Simulation summary

ScN (space group #194) by LDA => volume 13 Å³ per atom; vs measured: ScN (Fm-3m): volume = 10.94 Å³/atom (diffraction)
Hg2MgTe3 (space group #119) by PET-OMAD-S (machine-learned potential) => volume 34 Å³ per atom
ferberite (WFeO4) (space group #13), -1.6% uniaxial strain along [001] by PET-OMat-S (machine-learned potential) => volume 12 Å³ per atom; vs measured: unstrained WFeO4 (P2/c): volume = 11.66 Å³/atom (diffraction)
CoBiTe (space group P2/m), +2.4% uniaxial strain along [100] by PET-MAD-S 1.6 (machine-learned potential) => volume 23 Å³ per atom
WTiO4 (space group #65) by CHGNet 0.3.0 (machine-learned potential) (remark: doubtful: it relaxed to a cell whose proportions differ from the given one's by over 8%) => volume 12 Å³ per atom
Zn3CdO4 (space group #8), +1% uniaxial strain along [100] by PBE+D3(BJ) => volume 13 Å³ per atom
Os2KS6 (space group #227), at 2 GPa by PBEsol => volume 22 Å³ per atom
NbScH2 (space group #47), +1.6% uniaxial strain along [100] by PBEsol => volume 11 Å³ per atom
MoTiN2 (space group #187) by LDA => volume 9 Å³ per atom
Hg3Cd3S3TeSe2 (space group #157) by PET-OMAD-S (machine-learned potential) => volume 28 Å³ per atom
PbSiAs2 (space group R3m) by PBEsol => volume 27 Å³ per atom
hexagonal GeO2, +1.5% uniaxial strain along [1-100] by SevenNet-0 (machine-learned potential) => volume 14 Å³ per atom; vs measured: unstrained GeO2 (P3121): volume = 13.54 Å³/atom (298 K, diffraction)